Calculated properties

Calculations on RbBi2F7 (space group Cmm2) with PBE0 yield a formation energy from the elements of -2.57 eV per atom.

Calculations on Rb2ZrTe2Se (space group Cmc21) with r²SCAN yield a formation energy from the elements of -1.33 eV per atom.

With r²SCAN, we obtain for orthorhombic ordered Na$_{0.5}$Li$_{0.5}$BaSb (space group Pmn2$_{1}$) a formation energy from the elements of -1.09 eV per atom.

With r²SCAN, we obtain for hexagonal Th$_{5}$Sn$_{3}$ (space group P6$_{3}$/mcm) a formation energy from the elements of -0.56 eV per atom. When Th5Sn3 (P63/mcm) is measured, the formation enthalpy is -510.4 kJ/mol (298 K, direct synthesis calorimetry).

With r²SCAN, we obtain for CsDy2Cu3S5 (space group Cmc21) a formation energy from the elements of -1.46 eV per atom.

Calculations on orthorhombic PbS (lead sulfide) (space group Cmcm) with r2SCAN+rVV10 yield a formation energy from the elements of -0.65 eV per atom. In the lab, PbS (Fm-3m) shows a formation enthalpy of -100.4 kJ/mol, or -0.5203 eV/atom (298 K).

Calculations on tetragonal HfSiSe (hafnium silicon selenide) (space group P4/nmm) with rev-vdW-DF2 yield a formation energy from the elements of -1.03 eV per atom.

Calculations on stannite Cu$_{2}$CdSiTe$_{4}$ (space group I$\bar{4}$2m) with r²SCAN yield a formation energy from the elements of -0.23 eV per atom.

Calculations on ThCoAl (space group C2/m) with r²SCAN yield a formation energy from the elements of -0.43 eV per atom.

Calculations on orthorhombic NbO(PO$_{4}$) (niobium oxyphosphate) (space group Imm2) with r²SCAN yield a formation energy from the elements of -2.67 eV per atom.

Calculations on monoclinic SrZn(SCN)$_{4}$ (space group C2) with r²SCAN yield a formation energy from the elements of -0.21 eV per atom.

Calculations on Rb2TiO3 (space group Cmcm) with r²SCAN yield a formation energy from the elements of -2.60 eV per atom.